compound & space group & system & functional & remark & result & expt. \\
\hline
trigonal zirconium molybdate & P$\bar{3}$m1 & substitutional Cu on the Mo site ($\mathrm{Cu_{Mo}}$), 25% Cu-doped & RS-DDH & doubtful & calculated widest gap in the density of states around E$_F$ 1.921 eV & - \\
monoclinic Al$_2$O$_6$PbTi & C2/c & neutral interstitial H atom ($\mathrm{H_{i}}$), cell size N$_{atoms}$ = 40 & DFT-r2SCAN & - & calculated widest gap in the density of states around E$_F$ 2.984 eV; calculated occupied-unoccupied gap 0.755 eV & - \\
hexagonal nickel chloride & P6$_3$mc & - & HISS & - & calculated widest gap in the density of states around E$_F$ 5.068 eV; calculated occupied-unoccupied gap 5.068 eV; maximum spin magnetic moment on a single atom 1.712 Bohr magnetons & NiCl2 (R-3m): ordered moment 2.11 μB (for Ni); NiCl2 (phase not stated): band gap 4.7 eV (charge-transfer gap) \\
monoclinic beryllium diphosphide & C2/c & - & DFT-HSE06 & - & calculated widest gap in the density of states around E$_F$ 1.601 eV; calculated occupied-unoccupied gap 1.601 eV & - \\
AlB3P4 & R3m & N substituting for P (site 3 of 4), 1 in 16 & DFT-HSE06 & - & calculated widest gap in the density of states around E$_F$ 0.987 eV; calculated occupied-unoccupied gap 0.987 eV & - \\
tetragonal GdKNaO$_5$Ta & P4/nmm & - & r2SCAN0 & - & calculated widest gap in the density of states around E$_F$ 5.889 eV; calculated occupied-unoccupied gap 5.889 eV; maximum spin magnetic moment on a single atom 6.974 Bohr magnetons & - \\
monoclinic Cd$_3$S$_7$Zn$_4$ & Cm & - & r2SCAN+D3(BJ) & - & calculated widest gap in the density of states around E$_F$ 2.039 eV; calculated occupied-unoccupied gap 2.039 eV & - \\
anorpiment (arsenic trisulfide) & - & - & B3LYP & - & calculated widest gap in the density of states around E$_F$ 2.938 eV; calculated occupied-unoccupied gap 2.938 eV & As2S3 (amorphous): band gap 2.4 eV \\